Computed values

[rVV10] CdPb2Br6 [R-3m]: bulk modulus B0 = 20 GPa
[MACE-MPA-0 (machine-learned potential)] KMg4PAs2 [P4/mmm]: C11 = 71.05 GPa, C12 = 17.48 GPa, C13 = 13.01 GPa, C33 = 50.78 GPa, C44 = -0.86 GPa
[MACE-MPA-0 (machine-learned potential)] Hf2TiNi4Ge4 [Immm] (remark: without LO-TO splitting): highest Γ-point phonon frequency = 282 cm-1
[HSE06] La2TaNbO8 [C2, no. 5], -1.6% biaxial strain in the (100) plane: V/N = 13 Å3/atom
[M08-SO] Hf2Sn3S10 [P-3m1]: calculated direct band gap = 4.600 eV
[SevenNet-l3i5 (machine-learned potential)] MoCu5 [P-62m, no. 189]: V/N = 13 Å3/atom
[PBEsol] Hf3Nb4N7 [C2/m]: lowest zone-centre optic mode frequency (negative when imaginary) = 80.45 cm-1
[PBEsol] La3CuPbSe7 [P63, no. 173]: ΔEf = -1.3 eV per atom
[r2SCAN] Au3Ga3Se4Te2, atomically thin sheet: ΔEf = -0.3 eV per atom
[GAM] Ca3Mg2Au2P4 [P-3m1, no. 164], +2.4% shear strain between [0001] and [1-100]: calculated VBM–CBM gap = 0.0 eV
[HSEsol] BaMoW2Se3 [P21/m, no. 11]: calculated VBM–CBM gap = 0.0 eV
[SOGGA] URuGa5 [P4/mmm, no. 123]: net spin moment = 0.0 μ_B/atom
[r2SCAN] RuCo2CuAl4 [I4/mmm, no. 139]: electronic density of states near the Fermi level (within about 0.2 eV) = 0.309 states/eV per atom
[SevenNet-l3i5 (machine-learned potential)] Co3Pt2PdNi6 [Pmm2, no. 25]: bulk modulus B0 = 211 GPa
[PBEsol] V6Al2C [Immm, no. 71]: lattice constant a = 5.650 Å, unit-cell parameter b = 5.877 Å, cell length c = 6.926 Å, density = 5.366 g/cm3, mean NN distance = 2.155 Å
[HSE06] Sn5SSe3Te [R3m, no. 160]: calculated VBM–CBM gap = 0.3 eV
[LDA] WMoRuCu [Pmm2, no. 25], at 10 GPa: electronic density of states near the Fermi level (within about 0.2 eV) = 0.724 states/eV per atom, mean Fermi velocity ⟨vF⟩ = 4.071 10⁵ m/s
[r2SCAN] PtFe [R-3m, no. 166]: C12 = 146.3 GPa, C13 = 141.6 GPa, C33 = 389.4 GPa, C44 = 64.13 GPa, maximum spin magnetic moment on a single atom = 3.140 μ_B, Hill-averaged Poisson ratio = 0.329 [experiment: PtFe (CuAuI type, P4/mmm): ordered moment 2.8 μB (for Fe, 300 K, atomically ordered); PtFe (P4/mmm): Poisson's ratio 0.31 (293 K, electromagnetic acoustic resonance)]
[HSE06] K2Ti4O9 [C2/m], +1.2% uniaxial strain along [010]: maximum first-shell bond length around potassium = 3.541 Å, average lateral strain = -0.381 %
[GFN1-xTB (tight binding)] TaW3Se8 [Imm2, no. 44]: V/N = 19 Å3/atom
[PBEsol] Fe6InGe [P4/mmm, no. 123], +4.5% shear strain between [110] and [001]: electronic density of states near the Fermi level (within about 0.2 eV) = 0.556 states/eV per atom, spin polarization near the Fermi level = -62.27 %, maximum spin magnetic moment on a single atom = 2.402 μ_B, strain energy = 9.553 meV/atom, shearing stress = 5.477 GPa
[PBEsol] Mn3FePt2 [P4/mmm]: V/N = 13 Å3/atom
[HSE06] Fe2Au5Si [Pbam, no. 55], on the lattice of Fe2Rh5Si: electronic density of states near the Fermi level (within about 0.4 eV) = 0.278 states/eV per atom, spin polarization near the Fermi level = -20.65 %, maximum spin magnetic moment on a single atom = 3.067 μ_B
[PET-MAD-S 1.6 (machine-learned potential)] NaLaZr2O6 [R3], -0.75% uniaxial strain along [1-100]: V/N = 13 Å3/atom
[evGW0@r2SCAN] AgCdHgBSe4 [I-4, no. 82], +1% uniaxial strain along [100]: calculated direct band gap = 0.716 eV
[r2SCAN] ordered Ta0.5Nb0.5Mo [Pmmm, no. 47], -3% biaxial strain in the (010) plane: lowest zone-centre optic mode frequency (negative when imaginary) = 165.9 cm-1
[HISS] Ag2UF6 [P-62m, no. 189]: maximum spin magnetic moment on a single atom = 1.702 μ_B
[PBEsol] In2Ga2BAs5 [Cm, no. 8], +2% uniaxial strain along [100]: calculated VBM–CBM gap = 0.0 eV
[r2SCAN] HfZr5N6 [P-62m, no. 189], on the lattice of HfZr5O6: C33 = 500.3 GPa, C44 = 125.1 GPa, Hill-averaged Poisson ratio = 0.331, vL (polycrystal) = 6.718 km/s, speed of sound (shear waves, polycrystal) = 3.375 km/s, Debye temperature (elastic) = 481.4 K
[HSE06] LaAg3O4 [Pm-3n]: ΔEf = -1.0 eV per atom
[MACE-MPA-0 (machine-learned potential)] PdTa2Ge2 [C2/m, no. 12] (remark: without LO-TO splitting): highest Γ-point phonon frequency = 252 cm-1
[HSE06] ZnS [P3m1]: V/N = 20 Å3/atom [experiment: ZnS (10-layer polytype, P63mc): volume 19.76 Å³/atom (diffraction)]